First-principles data

When Rh2CoPtAl4 in R-3m (+1% biaxial strain in the (0001) plane) is calculated with HSE06 (remark: doubtful), the energy relative to the unstrained structure is 3.062 meV atom⁻¹ and the direction-averaged in-plane stress σip (positive for tension) is 3.693 GPa. When AgLiNaF6 in P-31c, no. 163 is calculated with PBEsol (remark: doubtful: the average over energy may be far from the value at the Fermi level itself, and can even change the other way), the density of states within about 0.4 eV of the Fermi energy is 0.612 states/eV per atom. We ran PBEsol on B2 RhFe in Pm-3m and found that its elastic stiffness coefficient c12 is 191.8 GPa, its elastic stiffness coefficient c44 is 124.9 GPa, its largest local magnetic moment (spin contribution) is 3.104 μB, its Poisson's ratio (Voigt–Reuss–Hill average) is 0.330, its longitudinal sound velocity vl (polycrystalline) is 5.817 km s⁻¹ and its polycrystalline shear wave velocity is 2.928 km s⁻¹. Experimentally, it has an ordered moment of 3.3 μB (for Fe, neutron diffraction). When cubic CsPbBr3 in Pm-3m is calculated with r2SCAN, the average volume per atom is 42 Å^3/atom. Experiment gives it a volume of 40.45 Å³/atom (diffraction). We ran MS0 on MnCuO2 in P-1, no. 2 ([100] axis strained uniaxially by +2%) and found that its largest local magnetic moment (spin contribution) is 3.673 μB. In the lab, unstrained MnCuO2 (triclinic, magnetically ordered, P-1) shows an ordered moment of 3.05 μB (powder, for Mn, earlier neutron diffraction). When BeCd2SSe2 in Cm is calculated with PBEsol, the me* is 0.14 m_e. When In2TeSe in P-6m2 (P-6m2 order with 0% unlike pairs) is calculated with r2SCAN+D3(BJ), the hole conductivity effective mass (directional harmonic mean) is 0.182 m_e and the ΔE relative to the P-6m2 ordered structure (33% unlike pairs) is -0.209 meV atom⁻¹. We ran HSE06+D3 on SiSe2 in Ibam, no. 72 (2 GPa) and found that its calculated VBM–CBM gap is 2.4 eV. In the lab, SiSe2 (phase not stated) at ambient pressure shows a band gap of 2.4 eV. We ran mBJ on HgCd3Te4 in Pmm2, no. 25 and found that its me* is 0.11 m_e. We ran B3LYP on Al2ScLaO6 in P4/mmm, no. 123 (shear strain of +0.75% between the [100] and [001] directions) and found that its calculated minimum direct band gap is 3.996 eV. When Cd2HgS2Te in P3m1, no. 156 is calculated with Stillinger-Weber (force field), the lowest Γ-point phonon frequency excluding acoustic modes (imaginary reported as negative) is 27.55 cm⁻¹. When C6H6N2OS2 in P21, no. 4 (2 GPa) is calculated with DD-PBE0, the calculated minimum direct band gap is 3.430 eV.